compound  space group  system  observed  method  remark  result
gamma-magnesium dihydride  -  +2% (001) biaxial strain, out-of-plane dimension fixed  -  vdW-DF-cx  -  m_h* (harmonic average over directions) 1.087 m₀; elastic strain energy 2.576 meV/atom; average in-plane stress (tensile positive) 1.972 GPa
HfPtNi2Si4  Pm  -  -  DFT (LDA)  -  DOS within ~0.2 eV of E_F 0.405 states/eV per atom
Li2TaNbO6  C2  -2% uniaxial deformation along [010]  -  MACE-MPA-0+D3(BJ) (machine-learned potential)  -  cell volume per atom 11.8 Å³/atom
GeSi14C  P3m1  -0.8% uniaxial deformation along [11-20]  -  DFT-PBEsol  -  computed E_gap 0.00 eV
CdSiO3  C2/m  -  -  DFT (r2SCAN)  -  CBM effective mass 0.31 m₀
hexagonal lanthanum sesquioxide  P-3m1  -  La2O3 (Ia-3): volume = 18.62 Å³/atom (diffraction)  DFT-PBEsol  -  cell volume per atom 15.9 Å³/atom
YFe2C2  Fddd  -  -  DFT-PBE  -  ΔH_f -0.28 eV per atom
WMo2ReS8  Pmm2  -1.2% uniaxial strain along [010]  -  GFN1-xTB (tight binding)  doubtful: it relaxed to a cell whose proportions differ from the given one's by over 8%  DOS within ~0.4 eV of E_F 0.212 states/eV per atom; elastic strain energy 0.660 meV/atom; axial stress under uniaxial loading (tensile positive) -1.045 GPa
NbW  Cmmm  under uniaxial strain of +1.5% in the [010] direction, other dimensions fixed  -  optB88-vdW  -  lowest optical phonon frequency at Γ (imaginary shown as negative) 162.7 cm^-1
InAl4As4Sb  Imm2  under uniaxial strain of +2.4% in the [100] direction, other dimensions fixed  -  MACE-MPA-0 (machine-learned potential)  -  elastic strain energy 4.872 meV/atom; axial stress under uniaxial loading (tensile positive) 2.471 GPa
berlinite (aluminium orthophosphate)  -  under biaxial strain of -1.6% in the (0001) plane  -  CHGNet 0.3.0+D3(BJ) (machine-learned potential)  -  elastic strain energy 0.934 meV/atom; average in-plane stress (tensile positive) -0.845 GPa
Al3AsSb2  P3m1  under biaxial strain of -3% in the (10-10) plane  -  DFT-PBEsol  -  elastic strain energy 18.24 meV/atom; average in-plane stress (tensile positive) -3.630 GPa